compound  space group  system  theory  remark  result  experiment
Al3InTi6Zn2  No. 107  -  GGA-PBEsol  -  bulk elastic modulus 119 GPa  -
AsHKNa  No. 156  -  r²SCAN  -  effective mass of electrons 0.25 mₑ  -
AgAlS4Zn2  No. 121  -  HSE  -  theoretical band gap 3.06 eV  -
HfO6Pb2Zr  No. 146  -  GGA-PBEsol  -  formation enthalpy -2.51 eV per atom  -
HfRu2Zr  No. 225  in the ZrNbRu2 lattice  HSE  -  theoretical band gap 0.00 eV  -
LaO3Sc  No. 187  in the LaYO3 lattice  DD-r2SCANH+SOC  -  theoretical band gap 4.07 eV  unstrained LaO3Sc (Pnma): band gap = 6.0 eV (onset of optical conductivity)
scheelite-type HfSiO4  I41/a  -2.4% biaxial strain in the (110) plane  GGA-PBEsol  -  strain energy 15.37 meV per atom; ⟨σ∥⟩ (tension positive) -10.69 GPa  -
AgBa2Bi2Cu  No. 187  -  rev-vdW-DF2  -  DOS near EF (about ±0.2 eV) 0.068 states/eV per atom  -
InN2Sc  No. 47  -  GGA-PBEsol  -  Voigt–Reuss–Hill shear modulus 120.2 GPa; Young's modulus E in the Hill approximation 299.4 GPa; Poisson's ratio νH in the Hill approximation 0.245; polycrystalline longitudinal sound velocity 7.369 km s⁻¹; isotropic aggregate VS 4.282 km s⁻¹  -
TlIn3P2Bi2  C2  -  MACE-MPA-0 (machine-learned potential)  -  isotropic aggregate VS 1.464 km s⁻¹; Debye temperature from elastic constants 153.1 K  -
C4Nb3Si2Ti3  No. 156  -  MS1  doubtful: it includes the strain energy of another functional's geometry  formation enthalpy -0.69 eV per atom  -
MoNa2O2S2  No. 15  -  GGA-PBEsol  doubtful: it relaxed to a cell whose proportions differ from the given one's by over 8%  harmonic average of the effective mass of holes over crystal directions 1.575 mₑ; Voigt–Reuss–Hill shear modulus 6.40 GPa; Young's modulus E in the Hill approximation 16.14 GPa; Poisson's ratio νH in the Hill approximation 0.260; polycrystalline longitudinal sound velocity 2.634 km s⁻¹  -
gamma-CMo  -  biaxial ε∥ = +2%, (0001) plane  r²SCAN  -  softest optical mode frequency at q = 0 (negative if unstable) 497.1 cm^-1  -
CoNbSi  No. 216  -  PET-OMAD-S (machine-learned potential)  without LO-TO splitting  highest phonon wavenumber at q = 0 (without LO–TO splitting) 334 cm^-1  -
NiCuAl  Cmcm  -1.2% biaxial strain in the (010) plane  r²SCAN  -  DOS near EF (about ±0.2 eV) 0.282 states/eV per atom; strain energy 3.458 meV per atom; ⟨σ∥⟩ (tension positive) -4.107 GPa  -
Lu2AsBi  R-3m  +1.2% biaxial strain in the (0001) plane  WC  -  DOS near EF (about ±0.2 eV) 0.170 states/eV per atom; avg. Fermi velocity vF 6.895 10⁵ m/s  -